trigonal AlB2GaN4 (P3m1, trigonal) | HSE06@PBE | theoretical bandgap energy: 1.3 eV
MgAg6Cl8 (Fm-3m), +0.8% biaxial strain in the (110) plane | PBE0@PBE | theoretical bandgap energy: 3.4 eV
B-Nb2O5 (C2/c, monoclinic) | HSE06@PBE | theoretical bandgap energy: 4.5 eV [experiment: Nb2O5 (phase not stated): band gap 3.49 eV]
monoclinic ordered Ga0.5Al0.5As (Cm, monoclinic) | PBEsol | theoretical bandgap energy: 0.9 eV
trigonal Bi2Pt (P31m, trigonal), -4.5% biaxial strain in the (0001) plane | LDA | theoretical bandgap energy: 0.0 eV [experiment: unstrained Bi2Pt (trigonal layered, P31m): band gap 0 eV (metallic, no gap)]
InAlS3 (P63/mmc), +0.5% uniaxial strain along [11-20] | HSE06@PBE | theoretical bandgap energy: 2.2 eV
tetragonal ordered Sc0.75In0.25N (P4/mmm, tetragonal) | PBE0 | theoretical bandgap energy: 2.0 eV
Zn6S5Se (P3m1) | LDA | theoretical bandgap energy: 1.6 eV